DFT results

CaSn2 (R-3m) by PET-MAD-S 1.6 (machine-learned potential) => minimum optical phonon frequency ω_min at the Γ point (imaginary modes negative) 129.3 cm^-1
CsCl-type YbZn by r²SCAN (remark: doubtful) => Fermi-surface average of vF 2.387 10⁵ m/s
monoclinic C16H6S6 (C2/c), P = 3 GPa by LDA => CBM effective mass 2.03 m_0
InGa2Al2P5 (C2221) by HSE => calculated bandgap energy 2.26 eV
monoclinic Ta2Sn2S6TeSe (Cm) by r²SCAN => cell volume per atom 25.8 A^3/atom
TeSe3O (P1), +3% uniaxial strain along [010] by GGA-PBEsol => unit cell dimension a 4.041 angstrom, length of lattice vector b 6.422 angstrom, unit cell dimension c 9.701 angstrom, density 5.180 g cm⁻³, mean nearest-neighbor separation 2.246 angstrom, shortest O–X distance (X in the first shell) 1.990 angstrom
monoclinic La2Nb2O7 (C2/m), fixed La2Ti2O7 cell by GGA-PBEsol => mean density of states in a window of roughly ±0.4 eV centred on EF 0.400 states/eV per atom
monoclinic TiAsSe4 (P2/m), fixed TiAsS4 cell by LDA => mean density of states in a window of roughly ±0.2 eV centred on EF 0.421 states/eV per atom
orthorhombic AuInS2 (Pna2_1) by mTASK => 50th-percentile optical transition energy 6.606 eV
hexagonal BaTiAs2 (P6_3/mmc) by vdW-DF2 => mean density of states in a window of roughly ±0.2 eV centred on EF 0.324 states/eV per atom
SrAgAl3Ga3 (P4mm), -0.5% biaxial strain in the (100) plane by GGA-PBEsol => strain energy 0.336 meV atom⁻¹, average in-plane stress (tensile positive) -0.611 GPa
monoclinic InGaAlSb3 (Cm) by SevenNet-0 (machine-learned potential) (remark: without LO-TO splitting) => maximum zone-center phonon frequency (no LO-TO splitting) 282 cm^-1
FeB-type titanium monoboride, +1.2% biaxial strain parallel to (010) by CHGNet 0.3.0 (machine-learned potential) => cell volume per atom 10.8 A^3/atom [measured: unstrained TiB (Pnma): volume 10.67 Å³/atom (diffraction)]
orthorhombic MnFe6Pd (Pmm2) by r²SCAN => magnetic moment per atom 2.57 Bohr magnetons per atom
monoclinic NaTaI6 (C2/m), +2% biaxial strain in (010), no Poisson relaxation by HSE06+D3 => calculated bandgap energy 1.81 eV
In2AsP (Cm) by r²SCAN => density 5.143 g cm⁻³, mean nearest-neighbor separation 2.583 angstrom
HgZnSSe (R3m) by GGA-PBEsol => E_f -0.41 eV/atom
tetragonal Y4Au3Zn (P4/mmm), -3% biaxial strain parallel to (001) by r2SCAN+SOC => cell volume per atom 22.2 A^3/atom
rhombohedral NbS2H (R3m) by HSE06+D3(BJ) => E_f -1.07 eV/atom
monoclinic ordered InBr0.8I0.2 (C2/m) by r²SCAN => calculated bandgap energy 1.46 eV
cubic Hf4GaO8 (F-43m) by SevenNet-0 (machine-learned potential) => E_f -2.89 eV/atom
monoclinic C14H10Br2 (P2_1/c) by HSE06+D3 => unit cell dimension a 5.688 angstrom, length of lattice vector b 16.70 angstrom, unit cell dimension c 7.184 angstrom, density 1.871 g cm⁻³, mean nearest-neighbor separation 1.189 angstrom, β angle of the conventional unit cell 118.5 deg
monoclinic C2As2F12N2Te4 (P2_1/c) by HSE06+D3(BJ) => cell volume per atom 18.5 A^3/atom
rhombohedral FeNiF6 (R-3) by TPSS => mean density of states in a window of roughly ±0.2 eV centred on EF 0.199 states/eV per atom, spin polarisation near the Fermi level 99.71 %, max. atomic spin moment ms 3.780 Bohr magnetons
tetragonal Nb3Ga2 (P4/mbm) by PET-OMAD-S (machine-learned potential) => cell volume per atom 16.4 A^3/atom [measured: volume 16.77 Å³/atom (diffraction)]
TiPd2In (P4/mmm) by r²SCAN => mean density of states in a window of roughly ±0.2 eV centred on EF 0.551 states/eV per atom, Fermi-surface average of vF 3.663 10⁵ m/s, GH 38.83 GPa, VRH-averaged elastic modulus E 106.7 GPa, second-order elastic constant C11 175.4 GPa, second-order elastic constant C12 146.0 GPa
monoclinic Ca2MnS3 (C2/m), P = 2 GPa by HSE => max. atomic spin moment ms 4.419 Bohr magnetons
CaPbSeO6 (P312) by WC => calculated bandgap energy 1.58 eV
BeCu2TiTe4 (I-4) by GGA-PBEsol => cell volume per atom 25.2 A^3/atom
monoclinic ordered GaSe0.75S0.25 (Cm), ordered Cm structure with 44% unlike-atom pairs by LDA (remark: doubtful: it includes the strain energy of another functional's geometry) => energy per atom referenced to the Cm-ordered phase with 39% unlike pairs -2.286 meV atom⁻¹
orthorhombic Zr2Te (Cmcm), -1.5% biaxial strain parallel to (010) by MACE-MPA-0 (machine-learned potential) => cell volume per atom 21.6 A^3/atom
NbIr (Pmma) by rVV10 => reflectance R at λ = 589 nm 59.18 %, refractive index at a wavelength of 589 nm 3.989, k (589 nm) 3.768, refractive index at a wavelength of 193 nm 1.010, k (193 nm) 2.634